Q: What does PET-OMat-S+D3(BJ) (machine-learned potential) give for ordered In0.5Ga0.5Se (space group P6_3mc, no. 186) (-1% isotropic strain within the (0001) plane)?
A: The lowest optical phonon frequency at Γ (imaginary shown as negative) is 18.13 cm⁻¹.

Q: What does PBEsol give for orthorhombic InS (space group Pnnm) (at 1 GPa)?
A: The cell parameter a is 4.236 Å, the unit cell dimension b is 10.71 Å, the length of lattice vector c is 3.938 Å, the density is 5.462 g/cm3, the average nearest-neighbor distance ⟨d_NN⟩ is 2.512 Å and the shortest In nearest-neighbour distance is 2.512 Å.
In experiments on InS (Pnnm), a = 4.443, b = 10.642, c = 3.94 Å (diffraction, on the paper's own axes). In experiments on InS (Pnnm) at ambient pressure, the density is 5.18 g/cm³.

Task: estimate the PBE result for ordered In0.125Ga0.875P0.625As0.375 (space group Cm, no. 8).
Answer: cell parameter a 26.21 Å, unit cell dimension b 3.996 Å, length of lattice vector c 6.927 Å, density 4.515 g/cm3, average nearest-neighbor distance ⟨d_NN⟩ 2.413 Å and lattice parameter β (conventional cell) 95.06 °

Task: estimate the PBE result for ordered CuZnAs0.25P0.75 (space group P-43m, no. 215) (+1.5% isotropic strain within the (001) plane).
Answer: density of states N(E) averaged over approximately E_F ± 0.4 eV 0.096 states/eV per atom and average in-plane stress (tensile positive) 1.158 GPa

Task: estimate the LDA result for CoAg (space group P-3m1, no. 164).
Answer: calculated E_g 0.00 eV

Q: What does revPBE give for Pb3ZrTi2O9 (space group Cmmm, no. 65)?
A: The ΔH_f is -2.28 eV atom⁻¹.

Q: What does PBE+D3(BJ) give for delafossite CuInO2 (space group R-3m, no. 166)?
A: The calculated E_g is 0.35 eV.

Q: What does GFN1-xTB (tight binding) give for ZrTi3O8 (space group C222) (-1.5% uniaxial strain along [001]) (remark: doubtful)?
A: The conduction-band effective mass is 1.24 m_0.

Task: estimate the SevenNet-0 (machine-learned potential) result for bcc Co (remark: doubtful: the cell is unstable against strain in DFT).
Answer: bulk elastic modulus 84 GPa
In experiments on Co (P63/mmc), the bulk modulus is 191.4 GPa (isothermal).

Task: estimate the PBEsol result for HfWO5 (space group Amm2, no. 38).
Answer: density 7.480 g/cm3, average nearest-neighbor distance ⟨d_NN⟩ 1.908 Å, cell parameter a 3.841 Å, unit cell dimension b 3.844 Å, length of lattice vector c 13.30 Å and mean bond length between the Hf site and its 5 nearest neighbours 2.026 Å

Task: estimate the PBE result for Ti2W2AlC3 (space group P3m1, no. 156) (+1% uniaxial deformation along [0001]).
Answer: density of states N(E) averaged over approximately E_F ± 0.4 eV 0.300 states/eV per atom, E_strained − E_unstrained 1.079 meV atom⁻¹ and uniaxial tensile stress (negative in compression) 3.008 GPa

Task: estimate the PBE result for SrGaAl2Si (space group P-3m1, no. 164) (+2% uniaxial deformation along [1-100]).
Answer: mean atomic volume 23.7 A^3/atom

Q: What does PET-OMat-S (machine-learned potential) give for ScLuTa2O8 (space group P2, no. 3) (+3% uniaxial deformation along [001])?
A: The E_strained − E_unstrained is 7.249 meV atom⁻¹ and the uniaxial tensile stress (negative in compression) is 6.333 GPa.

Task: estimate the PW91 result for Au3InBi4 (space group P-3m1, no. 164).
Answer: density of states N(E) averaged over approximately E_F ± 0.4 eV 0.428 states/eV per atom

Task: estimate the PBEsol result for BaPbZrHfO6 (space group Pmmm) (remark: doubtful).
Answer: hole conductivity effective mass (directional harmonic mean) 1.633 m_0

Q: What does vdW-DF2 give for Hg2SSe (space group P-4m2)?
A: The mean atomic volume is 29.8 A^3/atom.

Q: What does PBEsol give for pyrite-type PtP2 (space group Pa-3)?
A: The mean atomic volume is 15.4 A^3/atom.
In experiments on PtP2 (Pa-3), the volume is 15.40 Å³/atom (diffraction).

Q: What does PBEsol give for InAlAsSb (space group P3m1) (at 4 GPa)?
A: The mean atomic volume is 26.8 A^3/atom.

Task: estimate the PBE result for MnP-type NiSi (space group Pnma).
Answer: density of states N(E) averaged over approximately E_F ± 0.2 eV 0.258 states/eV per atom

Q: What does PET-OMAD-S (machine-learned potential) give for CaMoS2Cl (space group I-4m2, no. 119)?
A: The mean atomic volume is 23.4 A^3/atom.

Q: What does PBEsol give for MgZnO2 (space group P-6m2) (-1.5% biaxial strain in the (10-10) plane)?
A: The length of lattice vector c is 4.217 Å, the density is 4.567 g/cm3, the average nearest-neighbor distance ⟨d_NN⟩ is 2.009 Å, the shortest Zn nearest-neighbour distance is 2.009 Å, the maximum first-shell Zn–neighbour separation r_max is 2.108 Å and the ε_⊥ (normal to the (10-10) plane) is 1.844 %.

Q: What does PBE give for TiSiC2 (space group P3m1, no. 156) (38% unlike-species pairs, P3m1 ordering)?
A: The density is 3.508 g/cm3, the average nearest-neighbor distance ⟨d_NN⟩ is 1.937 Å, the cell parameter a is 3.217 Å and the length of lattice vector c is 21.12 Å.

Task: estimate the PBE result for OsSi (space group Pm-3m, no. 221).
Answer: mean atomic volume 12.9 A^3/atom
Measurements on OsSi (P213) find a volume of 13.22 Å³/atom (diffraction).

Q: What does PBEsol give for Ga6SbPSe4 (space group C2/m, no. 12)?
A: The density of states N(E) averaged over approximately E_F ± 0.4 eV is 0.289 states/eV per atom.